cubic Ta<sub>2</sub>Ni<sub>3</sub>CuGa<sub>2</sub> (Pn-3m, no. 224), compare: mixture / RPBE / volume in RPBE: 13.89 Å³ per atom / formation energy in RPBE: -0.234 eV per atom
MoRe2Os5C2 (P-6m2), compare: mixture / RPBE / volume in RPBE: 12.87 Å³ per atom / formation energy in RPBE: 0.000 eV per atom
trigonal Sr<sub>3</sub>NiPt<sub>5</sub> (P-3m1, no. 164), compare: mixture / RPBE / volume in RPBE: 20.41 Å³ per atom / formation energy in RPBE: -0.716 eV per atom
trigonal Cr<sub>2</sub>CoGa (P-3m1, no. 164), compare: mixture / RPBE / volume in RPBE: 12.73 Å³ per atom / formation energy in RPBE: -0.077 eV per atom / largest moment on an atom in RPBE: 2.63 μB
tetragonal BaMg<sub>2</sub>P<sub>2</sub> (I4/mmm, no. 139), compare: structure / RPBE / volume in RPBE: 25.10 Å³ per atom / formation energy in RPBE: -0.909 eV per atom
Cr3SiP2 (Pnma), compare: mixture / RPBE / volume in RPBE: 12.60 Å³ per atom / formation energy in RPBE: -0.371 eV per atom / largest moment on an atom in RPBE: 0.77 μB
orthorhombic FeB<sub>2</sub> (Pmmn, no. 59), compare: mixture / RPBE / volume in RPBE: 7.81 Å³ per atom / formation energy in RPBE: -0.239 eV per atom / largest moment on an atom in RPBE: 0.00 μB [measured: FeB2 (P6/mmm): volume 8.12 Å³/atom (diffraction)]
tetragonal Co<sub>8</sub>Pd (I4/mmm, no. 139), compare: mixture / RPBE / volume in RPBE: 11.80 Å³ per atom / formation energy in RPBE: 0.035 eV per atom / largest moment on an atom in RPBE: 1.84 μB